Calculated properties

Crystal  Space group  System  Functional  Remark  Result  observed
Ge<sub>7</sub>SiSn<sub>4</sub>  P3m1  -1.6% biaxial strain parallel to (0001)  DFT (LDA)  doubtful  E<sub>strain</sub> 6.015 meV/atom  -
ScCu2InO4  C2/m  -0.75% biaxial strain in the (001) plane  DFT-PBEsol  -  maximum first-shell O–neighbour separation r<sub>max</sub> 1.813 angstrom; lattice strain Δd/d<sub>0</sub> of the (001) planes 0.849 %  -
W2Mo2Se7Te  Cm  -  r²SCAN+rVV10  doubtful  conduction-band effective mass 0.59 mₑ  -
MgMn<sub>4</sub>O<sub>8</sub>  R-3m  magnetic ordering: ferromagnetic  DFT-PBEsol  -  lattice parameter a 5.591 angstrom; cell length c 14.91 angstrom; mass per unit volume 4.592 g/cm3; mean nearest-neighbor separation 1.923 angstrom  -
AlCMn<sub>3</sub>  Pm-3m  uniaxial strain ∥ [110]: -0.8%  MACE-MPA-0 (machine-learned potential)  -  average volume per atom 11 Å^3/atom  -
ordered CoGe<sub>0.5</sub>Si<sub>0.5</sub>  P2<sub>1</sub>  +1% biaxial strain parallel to (001)  DFT-PBEsol  -  average volume per atom 11 Å^3/atom  -
C<sub>2</sub>Mn<sub>5</sub>ScSn<sub>2</sub>  I4/mmm  -1.5% biaxial strain parallel to (110)  DFT-PBE  -  lattice strain Δd/d<sub>0</sub> of the (110) planes 1.831 %  -
AgAlO<sub>2</sub> (silver aluminium oxide)  P6<sub>3</sub>/mmc  +4.5% biaxial strain parallel to (0001)  DFT-PBEsol  -  lattice parameter a 3.012 angstrom; cell length c 12.02 angstrom; mass per unit volume 5.871 g/cm3; mean nearest-neighbor separation 1.997 angstrom; smallest first-neighbour distance of aluminum 1.968 angstrom; maximum first-shell Al–neighbour separation r<sub>max</sub> 1.968 angstrom  unstrained AgAlO2 (P63/mmc): a = 2.896, c = 12.219 Å (structure determination)
ZnPtF6  R-3  on the lattice of NiPtF6  DFT-PBE  -  calculated direct band gap 2.094 eV  -
alpha-dilithium oxide  -  -  PBEsol+D3  -  calculated band-gap energy 5.1 eV  band gap 8.0 eV
O<sub>8</sub>SiTi<sub>3</sub>  R-3  -  rigid-ion Morse (force field)  -  average volume per atom 9 Å^3/atom  -
ScInO3  R-3c  -  SevenNet-l3i5 (machine-learned potential)  -  modulus of rigidity (Hill average) 52.00 GPa; polycrystalline Young's modulus (Hill) 137.8 GPa; elastic stiffness constant C<sub>11</sub> 247.9 GPa; elastic stiffness constant C<sub>12</sub> 163.1 GPa; elastic stiffness constant C<sub>13</sub> 73.43 GPa; elastic stiffness constant C<sub>33</sub> 151.4 GPa  -
Au<sub>2</sub>La<sub>3</sub>NaO<sub>6</sub>  C2/m  -  DFT-PBEsol  -  mass per unit volume 6.720 g/cm3; mean nearest-neighbor separation 2.123 angstrom; lattice parameter a 6.564 angstrom; b lattice parameter 11.36 angstrom; cell length c 6.556 angstrom; ∠(a, c) of the conventional cell 110.0 degrees  -
CFNaO<sub>3</sub>Zn  P-6m2  -  DFT-r2SCAN  doubtful  directionally averaged hole effective mass (harmonic mean) 2.486 mₑ  -
Sc2NbO5  Cmc21  -  MACE-MPA-0 (machine-learned potential)  -  bulk elastic modulus 147 GPa  -
N<sub>3</sub>NbTaTi  Imm2  (010) biaxial strain, ε<sub>∥</sub> = +3.6%, ε<sub>⊥</sub> = 0  DFT-PBE  -  near-Fermi-level density of states (DOS, window half-width ≈ 0.2 eV) 0.354 states/eV per atom  -
LiAlS<sub>2</sub> (lithium aluminum disulfide)  R-3m  -  optB88-vdW  -  bulk elastic modulus 64 GPa  -
Ba<sub>2</sub>BiSbZn  Ima2  (100) biaxial strain, ε<sub>∥</sub> = +2.4%, ε<sub>⊥</sub> = 0  DFT (LDA)  -  directionally averaged hole effective mass (harmonic mean) 0.194 mₑ; E<sub>strain</sub> 11.64 meV/atom; average of the two in-plane principal stresses (tension taken as positive) 2.124 GPa  -
NiS  Fm-3m  -  DFT-PBE  -  near-Fermi-level density of states (DOS, window half-width ≈ 0.2 eV) 0.716 states/eV per atom; Fermi velocity averaged over the Fermi surface 6.591 10⁵ m/s; modulus of rigidity (Hill average) 51.82 GPa; polycrystalline Young's modulus (Hill) 137.5 GPa; elastic stiffness constant C<sub>11</sub> 259.8 GPa; elastic stiffness constant C<sub>12</sub> 69.03 GPa  -
AlN<sub>8</sub>Sc<sub>5</sub>Y<sub>2</sub>  C222  -  PET-OMat-S (machine-learned potential)  without LO-TO splitting  maximum zone-center phonon frequency (no LO-TO splitting) 689 cm⁻¹  -
NbRu  Cmmm  -  DFT-r2SCAN  -  near-Fermi-level density of states (DOS, window half-width ≈ 0.2 eV) 1.134 states/eV per atom; Fermi velocity averaged over the Fermi surface 4.722 10⁵ m/s  -
ordered In<sub>0.75</sub>Ga<sub>0.25</sub>Se  P3m1  uniaxial strain ∥ [0001]: +1%  PBE0@PBE  -  calculated direct band gap 1.709 eV  -
Ir<sub>2</sub>NiSi<sub>6</sub>  I4/mmm  -  DFT-r2SCAN  -  ΔH<sub>f</sub> -0.5 eV per atom  -
Mg<sub>4</sub>O<sub>7</sub>Zn<sub>3</sub>  Cm  uniaxial strain ∥ [001]: -1.5%  rigid-ion Morse (force field)  -  average volume per atom 9 Å^3/atom  -